Formula; Symmetry; System; Method; Remark; Result; experiment
Ta₂ScYO₈; P2, No. 3; -; PBEsol; doubtful; orientationally averaged effective hole mass (harmonic average) 2.745 m_e; -
ordered In₀.₅Ga₀.₅Se; -; Cd incorporated on the In sublattice (Cd_In) in a sheet, 1 out of 9; PBE; doubtful; "total magnetic moment per cell 0.500 μ_B; maximum spin magnetic moment on a single atom 0.053 μ_B"; -
LaYTe6; Amm2; -; PBE; -; electronic density of states near the Fermi level (within about 0.2 eV) 0.256 states/eV per atom; -
AgTi₂; I4/mmm, No. 139; (001) facet, slab thickness = 17.9 Å; PBE; -; work function Φ 3.91 eV; -
6H-ZnS; P63mc; (10-10) surface, 7.8 Å film; r²SCAN; -; EA 3.89 eV; ZnS (phase not stated): electron affinity 3.9 eV (300 K)
MgSiO3; Imm2; -; PBE; -; "a-axis lattice constant 2.827 angstrom; b-axis lattice constant 10.65 angstrom; lattice parameter c 5.886 angstrom"; -
Au4Al; R-3m; In substituting for Al, 1 in 7; PBEsol; -; electronic density of states near the Fermi level (within about 0.4 eV) 0.310 states/eV per atom; -
MgF2; Pa-3; (001) surface, 7.5 Å film; PBE0@PBE; -; ionization potential 10.41 eV; -
ScYSi₂O₇; C2, No. 5; -; PBE0; -; "calculated largest energy gap near the Fermi level 7.363 eV; calculated energy gap between occupied and unoccupied states 7.363 eV"; -
cubic VC; -; (001) facet, slab thickness = 18.8 Å; PBE; -; E_surf 1.18 J/m^2; VC (Fm-3m): mean surface energy 1.35 J/m²
cubic perovskite SnSrO₃; -; -; PBE+D3; -; V/N 14.0 A^3/atom; SnSrO3 (Pnma): volume 13.07 Å³/atom (diffraction)
Bi₂SSeTe; R3m, No. 160; isolated sheet, 3-layer; r²SCAN; doubtful; EA 5.70 eV; -
ferrite (Fe); -; (001) facet, slab thickness = 4.2 Å; r²SCAN+rVV10; -; "electronic density of states near the Fermi level (within about 0.2 eV) 0.981 states/eV per atom; spin polarization around the Fermi energy -63.59 %; maximum spin magnetic moment on a single atom 3.149 μ_B"; -
Os₄Al₁₃; P1̄, No. 2; neutral Os-on-Al antisite (Os_Al) (site 5 of 7), simulation box of 34 atoms; AM05; -; electronic density of states near the Fermi level (within about 0.4 eV) 0.263 states/eV per atom; -
SnGeCr₄Si₂Se₁₂; -; isolated sheet; r²SCAN+rVV10; doubtful: it includes the strain energy of another functional's geometry; alloy formation energy referenced to the corresponding GeCr₂SiSe₆ and SnCr₂SiSe₆ sheets 1.184 meV atom⁻¹; -
Ni₂PtCoSi₄; P2₁/m, No. 11; -; PBEsol; -; electronic density of states near the Fermi level (within about 0.4 eV) 0.288 states/eV per atom; -